Computed values

| formula | space group | case | theory | result | expt. |
|---|---|---|---|---|---|
| MgZn intermetallic | Fd-3m, #227 | - | r2SCAN | cell volume per atom 17.2 Å³/atom | - |
| HgMg5S3Te3 | P3m1, #156 | - | r2SCAN | cell volume per atom 28.4 Å³/atom | - |
| magnesium zinc oxide (MgZnO2) | Cm, #8 | +0.75% strain applied along the [100] axis | rigid-ion Morse (force field) | energy difference ΔE with respect to the unstrained lattice 0.181 meV atom⁻¹; uniaxial stress (tension positive) 0.624 GPa | - |
| orthorhombic MgN2Si | - | +2% strain applied along the [100] axis | HSE06@PBE | computed E_g^dir 5.670 eV | MgN2Si (Pna21): smallest direct gap 6.35 eV (film, optical transmittance) |